Calculations on Co3Ag (P-6m2) (on the lattice of Co3Pd) with DFT (LDA) yield a magnetic moment of 1.11 μB per atom.
Calculations on a sheet of Bi2Te3 with DFT-PBE yield a lattice constant a of 4.431 Å, a mean NN distance of 3.122 Å and a thickness between the outermost atoms of 7.563 Å.
Calculations on Fe13Mn3 (P4/mmm) (-1.5% biaxial strain in the (001) plane) with DFT-PBEsol yield a lattice constant a of 5.494 Å, a c-axis lattice parameter of 5.634 Å, a density ρ of 8.700 g cm⁻³, a mean NN distance of 2.396 Å, a minimum first-shell coordination distance d_min of Fe of 2.393 Å and a maximum first-shell Fe–neighbour separation r_max of 2.405 Å.
Calculations on LaBiFe2O6 (R3) (-3% biaxial strain in the (11-20) plane) with DFT-PBE yield a c-axis lattice parameter of 13.38 Å, a density ρ of 7.615 g cm⁻³, a mean NN distance of 2.033 Å, a minimum first-shell coordination distance d_min of O of 1.923 Å, a maximum first-shell O–neighbour separation r_max of 2.122 Å and a relative change in the (11-20) interplanar spacing of 2.488 %.
Calculations on Ta3Mo (P4/mmm) (-1.5% biaxial strain in the (001) plane) with DFT (LDA) (remark: without LO-TO splitting) yield a maximum zone-center phonon frequency (no LO-TO splitting) of 207 cm⁻¹.
With PBEsol+D3, we obtain for a sheet of InGaS2 an electron effective mass m* of 0.21 mₑ.
With PW91, we obtain for a sheet of InTeI (+3% uniaxial strain along a shortest lattice vector) a conduction band minimum below the vacuum level of 4.45 eV.
With GFN1-xTB (tight binding), we obtain for Si5CGe4 (Imm2) (+1% biaxial strain in the (001) plane) an average volume per atom of 20.3 Å3/atom.
With DFT-PBEsol, we obtain for orthorhombic BaPbO3 (+0.8% biaxial strain in the (001) plane) a computed direct band gap of 0.354 eV.
With SevenNet-0 (machine-learned potential), we obtain for NaSbOSe (R3m) a frequency of the lowest Γ-point optical mode (negative values denote imaginary frequencies) of -118.2 cm⁻¹.
With vdW-DF-cx, we obtain for Ag3SBr (R3) an average volume per atom of 21.9 Å3/atom.
Calculations on NbMoRuCo (Pmmm) with DFT (LDA) yield a K0 of 280 GPa.
Calculations on ordered W0.5Mo0.5O3 (P4/mmm) with DFT (LDA) (remark: doubtful) yield an average DOS within approximately ±0.2 eV of the Fermi level of 0.119 states/eV per atom.
With PBE+D3(BJ), we obtain for MoReS3Te (P3m1) an average volume per atom of 18.5 Å3/atom.
With DFT-PBE, we obtain for ordered Ta0.5Nb0.5N (Pm) (-1% biaxial strain in the (001) plane) an average volume per atom of 10.8 Å3/atom.
Calculations on InGaMgO4 (R3m) with DFT-PBEsol yield a density ρ of 5.561 g cm⁻³, a mean NN distance of 1.987 Å, a lattice constant a of 3.341 Å, a c-axis lattice parameter of 25.28 Å and an average nearest-neighbor distance at the 4-coordinate Mg site of 1.983 Å.
Calculations on TaV2WO8 (Cmm2) (on the lattice of TaNb2WO8) with DFT-PBEsol (remark: doubtful) yield a max. atomic spin moment ms of 1.319 μ_B.
With GFN1-xTB (tight binding), we obtain for BN (P-6m2) (+4.5% biaxial strain in the (0001) plane, other dimensions held) a computed band gap of 3.64 eV. In the lab, unstrained BN (P-6m2) shows an optical gap of 6.04 eV (deep-UV cryogenic micro-photoluminescence of the exciton).
With DFT-PBEsol, we obtain for LaRh2Ge2 (I4/mmm) a density ρ of 8.941 g cm⁻³, a mean NN distance of 2.606 Å, a lattice constant a of 4.152 Å, a c-axis lattice parameter of 10.56 Å and an average nearest-neighbor distance at the 16-coordinate La site of 3.292 Å. Experimentally, LaRh2Ge2 (I4/mmm) has a = 4.184, c = 10.541 Å (CeAl2Ga2 type).
With rev-vdW-DF2, we obtain for MoReSe4 (P-6m2) an average DOS within approximately ±0.2 eV of the Fermi level of 0.631 states/eV per atom, a spin polarization near the Fermi level of 19.28 % and a max. atomic spin moment ms of 0.414 μ_B.
Calculations on BiYAl2O6 (I-42m) (at 4 GPa) with DFT-PBEsol yield an electron effective mass m* of 0.29 mₑ.
With EAM (force field), we obtain for ordered W0.5Mo0.5Co3 (P-6m2) (+1.6% biaxial strain in the (11-20) plane, other dimensions held) a strain energy per atom of -2.601 meV atom⁻¹ and an avg. in-plane stress (+ = tension) of 4.494 GPa.
With PBE+U, we obtain for EuNi7In6 (Ibam) a magnetic moment of 0.51 μB per atom.
Calculations on a sheet of Hf2Te3S3 (+3% biaxial strain in its plane) with DFT-PBEsol yield a work function Φ of 4.63 eV.